Computed values

HSE06 hybrid DFT gives Nb replacing Si in zinc-blende GeSi (1/27 substitution) (remark: doubtful: it includes the strain energy of another functional's geometry) an energy of substitution of 2.91 eV.

HSE06 hybrid DFT gives the (010) monoclinic I5Na4Rb surface (space group C2/m, No. 12) (4.6 Å thick film) a calculated band-gap energy of 4.50 eV.

DD-RSH-CAM predicts that monoclinic Cu2SiS3 (space group Cc) has a calculated maximum bandgap in the neighbourhood of the Fermi energy of 2.954 eV and a calculated energy gap between occupied and unoccupied states of 2.954 eV. Experiment gives Cu2SiS3 (Cc) a band gap of 2.56 eV (powder).

WC predicts that a neutral vacant Co site (next to 11 Co and 1 Ti) in tetragonal Co8Ti (space group I4/mmm, No. 139) (supercell of 27 atoms) (remark: doubtful) has a density of electronic states g(E) within roughly 0.4 eV on either side of the Fermi level of 1.166 states/eV per atom, a spin polarisation of the electronic states near the Fermi level of -61.77 %, a total spin magnetic moment of the cell of 31.94 Bohr magnetons and a largest single-site spin moment (m_max) of 1.534 Bohr magnetons.

r2SCAN+rVV10+SOC predicts that a neutral vacant La site (8-fold site) in triclinic Al3Au8La3 (space group P-1, No. 2) (supercell size: 28 atoms, reference: pure elements) (remark: doubtful: it includes the strain energy of another functional's geometry) has an E_f of 3.93 eV.

GGA-PBEsol gives the (110) cubic AuBiSr2 surface (space group Fm-3m, No. 225) (13.9 Å thick film) a valence band maximum below the vacuum level of 3.15 eV.

vdW-DF-cx predicts that neutral N at an interstitial site in cubic Cu7Rh (space group Fm-3m, No. 225) (supercell of 32 atoms) has a density of electronic states g(E) within roughly 0.4 eV on either side of the Fermi level of 0.392 states/eV per atom.

DFT-LDA gives Sb replacing Pb in a sheet of CaCl2O2Pb2 (1/10 substitution) a total spin magnetic moment of the cell of 1 Bohr magnetons and a largest single-site spin moment (m_max) of 0.732 Bohr magnetons.

r2SCAN meta-GGA gives a neutral vacant B site (site 3 of 5) in orthorhombic B6CLi (space group Amm2, No. 38) (supercell size: 64 atoms, reference: pure elements) an E_f of 5.14 eV.

AM05 gives Bi substituting for Hf in TlCuHfS3 (space group Cmcm) (1 in 6) (remark: doubtful: it includes the strain energy of another functional's geometry) an energy of substitution of 4.72 eV.

r2SCAN+SOC gives rhombohedral Mo3N2 (space group R-3c, No. 167) a density of electronic states g(E) within roughly 0.2 eV on either side of the Fermi level of 0.554 states/eV per atom.

r2SCAN meta-GGA gives Ga replacing Zr in tetragonal barium zirconium oxide (space group I4/mcm, No. 140) (1/6 substitution) (remark: doubtful) a total spin magnetic moment of the cell of 1.001 Bohr magnetons.

PET-OMAD-S (machine-learned potential) predicts that a neutral vacant S site (site 6 of 6) in trigonal MoS3SeTa (space group P3m1, No. 156) (supercell size: 36 atoms, reference: pure elements) (remark: doubtful: it includes the strain energy of another functional's geometry) has an E_f of 3.35 eV.

HSEsol predicts that the (010) surface of KAuSe (space group Cmcm) (4.1 Å film) has a calculated band-gap energy of 2.77 eV.

r2SCAN+D3(BJ) predicts that In replacing Sn (next to 6 Se) in trigonal Ge2S3Se5Sn2 (space group P3m1, No. 156) (1/6 substitution) has an energy of substitution of 0.27 eV.

vdW-DF-cx gives the (100) orthorhombic CrIr surface (space group Pmma, No. 51) (12.5 Å thick film) a calculated band-gap energy of 0.00 eV.